First-principles data

| compound | space group | method | remark | bulk modulus B [GPa] | observed |
|---|---|---|---|---|---|
| Ti₂GaN | R3m | SevenNet-l3i5 (machine-learned potential) | - | 152 | Ti2GaN (P63/mmc): bulk modulus 189 GPa (powder, synchrotron XRD in a diamond anvil cell to 50 GPa) |
| BiAlF6 | R-3 | PBEsol+D3 | doubtful: it relaxed to a cell whose proportions differ from the given one's by over 8% | 46 | - |
| SrWO₄ | P2/c | DFT (PBEsol) | - | 87 | SrWO4 (scheelite, I41/a): bulk modulus 63 GPa (powder, ADXRD in diamond-anvil cell) |
| KPN₂ | Fd3̄m | PET-MAD-S 1.6 (machine-learned potential) | - | 182 | - |